| formula | symmetry | system | expt. | method | computed band gap [eV] |
|---|---|---|---|---|---|
| GdScCu4 | #51 | - | - | HSE12s | 0.00 |
| Pb3MnBi2O9 | P-3m1 | - | - | HSEsol | 0.00 |
| CaTiIrAl | P4/nmm | -1% biaxial strain in the (110) plane | - | HSE06 | 0.00 |
| MoPSb | #36 | -1.6% equibiaxial strain in (100) | - | LDA | 0.00 |
| Bi2Ge3O9 | P63/m | -3.6% biaxial strain in the (11-20) plane, other dimensions held | - | TM | 3.23 |
| Na4BaAs2 | #166 | +2% equibiaxial strain in (10-10) | - | HSE12 | 1.28 |
| CeNiAl | #189 | at the lattice parameters of CeNiCd | - | HSE06 | 0.00 |
| K4CdAs2 | #166 | - | - | WC | 0.58 |
| CaSc2O4 | #62 | uniaxially strained by +4.5% along [010] | - | PBE0 | 5.94 |
| MgZn3STe3 | #38 | - | - | HSE06 | 1.41 |
| Zr4Ru | #166 | at the lattice parameters of Ti4Ru | - | r2SCAN | 0.00 |
| MoAs | #194 | - | - | HSE12s+SOC | 0.00 |
| SrCaY4O8 | #216 | - | - | LDA | 3.86 |
| Ca3Al2O6 | #139 | - | - | DD-r2SCANH | 5.75 |
| C16H22Br6F2N2Pb | #2 | - | - | HSE06+D3 | 2.15 |
| Sr | #229 | - | Sr (phase not stated): band gap = 0 eV (metallic, no gap) | r2SCAN | 0.00 |
| ordered Sn1.5Ge1.5Cl8 | #1 | uniaxial strain ∥ [100]: +4.5%, transverse dimensions constant | - | HSE06 | 2.46 |
| Rb3SbTe4 | I-43m | - | - | LDA | 0.64 |
| C4H7BrINTe2 | Cc | +2% uniaxial strain along [001] | - | HSE06 | 2.77 |
| Sn3Mg2Se2Te3 | #71 | - | - | HSE06 | 0.64 |
| In2AlBN4 | #38 | - | - | HSE06 | 1.67 |
| Fe4Rh | I4/m | - | - | PBEsol+DMFT | 0.00 |
| hexagonal close-packed Lu | - | uniaxially strained by +0.75% along [11-20] | unstrained Lu (P63/mmc): band gap = 0 eV (a metal, no gap) | r2SCAN | 0.00 |
| KOsAlH6 | #149 | - | - | GW (G0W0@r2SCAN) | 4.00 |